- claudetite (As2O3) (P2_1/c): revPBE (remark: it relaxed far from the starting structure) cell length a 4.796 angstrom, lattice parameter b 17.613 angstrom, c lattice constant 7.539 angstrom, unit-cell angle β 126.68 degrees; vs experiment: a = 4.546, b = 13.001 Å (X-ray diffraction, on the paper's own axes)
- tetragonal TlSe: r2SCAN0 mean atomic volume 29.1 Å3/atom; vs experiment: volume = 28.02 Å³/atom (diffraction)
- L12 PdAu3: r2SCAN+rVV10 mean atomic volume 16.5 Å3/atom
- YbAgGe (P-62m): BLYP E_f -0.44 eV atom⁻¹
- eta-TiNi3 (P63/mmc): GGA-PBE E_f -0.49 eV atom⁻¹; vs experiment: formation enthalpy = -139.3 kJ/mol (hexagonal, 298 K)
- zinc blende InAs (F-43m), geometry: r2SCAN-rVV10: RPA E_f -0.31 eV atom⁻¹; vs experiment: formation enthalpy = -57.7 kJ/mol (zincblende, 300 K)
- tetragonal BiOBr (P4/nmm): r²SCAN calculated minimum direct band gap 2.87 eV; vs experiment: smallest direct gap = 3.0 eV (293 K, optical absorption)
- CsYTe3O8 (R-3): revPBE cell length a 7.546 angstrom, c lattice constant 30.112 angstrom; vs experiment: a = 7.377, c = 28.933 Å (298 K, diffraction)
- hcp Mg (P63/mmc): OFR2 polycrystalline shear modulus G 22.4 GPa, E (polycrystalline average) 57.0 GPa, Poisson's ratio (polycrystalline average) 0.270, elastic stiffness coefficient c11 72.6 GPa, elastic stiffness coefficient c12 32.3 GPa, elastic stiffness coefficient c13 21.3 GPa; vs experiment: shear modulus = 16.2 GPa, Young's modulus = 44.8 GPa (298 K), Poisson's ratio = 0.277 (hcp (A3)), C11 = 59.3 GPa (at room temperature, on a single crystal), C12 = 26.12 GPa (hexagonal, single crystal, 298 K), C13 = 21.7 GPa (experimental value quoted from the AIP Handbook)
- Eu3S4 (I-43d): BEEF-vdW calculated band-gap energy 0.00 eV; vs experiment: optical gap = 1.7 eV (Th3P4 type, optical absorption edge)
- Ca3WO6 (calcium tungsten oxide) (P2_1/c): r2SCANh mean atomic volume 12.8 Å3/atom; vs experiment: volume = 12.91 Å³/atom (diffraction)
- rhombohedral Sb (R-3m): SCAN cell length a 4.341 angstrom, c lattice constant 10.896 angstrom; vs experiment: a = 4.307, c = 11.273 Å (A7, 299 K)